Simulation summary

Within AM05, Co₂Ni₂RuSi₁₀ [R3m, rhombohedral] (remark: doubtful: it includes the strain energy of another functional's geometry) is found to have a ΔHf of -0.51 eV per atom.
Within r²SCAN+D3(BJ), ScOI [C2/m] (-1% biaxial strain in the (100) plane) is found to have a CBM effective mass of 1.56 m_e.
Within HSE06@PBE, double perovskite Ba₂NbO₆Y is found to have a computed smallest direct gap of 4.913 eV. Measurements on it find a band gap of 3.8 eV (powder, diffuse reflectance).
Within WC, AuCo₄Sn₅ [P4/mmm, tetragonal] (fixed Co₄AuGa₅ cell) is found to have a D(E) averaged from about 0.2 eV below to about 0.2 eV above EF of 0.627 states/eV per atom and a largest local magnetic moment (spin contribution) of 0.000 Bohr magnetons.
Hf₂O₈TiV [C222, orthorhombic] was studied in PBEsol, where its V/N equals 12.4 Å3/atom.
Within PBEsol, Sc3SbTe2 [C2/m] (C2/m order) is found to have a ΔHf of -1.12 eV per atom.
Within PET-MAD-S 1.6 (machine-learned potential), AlGa₅N₃P₃ [P3m1, trigonal] is found to have a bulk modulus of 118 GPa.
YSeF [C2/m] was studied in rev-vdW-DF2, where its V/N equals 21.1 Å3/atom. In experiments on YSeF (Pnma), the volume is 21.28 Å³/atom (diffraction).
InMg₂Pt₂Zn [P4̄m2, tetragonal] (pressurized to 2 GPa) was studied in HSE06, where its computed band gap equals 0.00 eV.
Within PBEsol, SZn [P3m1, trigonal] (pressurized to 2 GPa) is found to have a V/N of 18.8 Å3/atom. Experimentally, SZn (8-layer polytype, P63mc) at ambient pressure has a volume of 19.71 Å³/atom (diffraction).
Within r2SCAN, Hf3Pd2Al3 [P-62m] (on the lattice of Hf3Pd2In3) is found to have an average distance from each atom to its closest neighbor of 2.855 Å and a mean distance between the aluminum site and the 12 closest atoms of 3.108 Å.
BC₃Hf₄ [Pm3̄m, cubic] was studied in PET-MAD-S 1.6 (machine-learned potential), where its frequency of the lowest Γ-point optical mode (negative values denote imaginary frequencies) equals 137.1 cm^-1.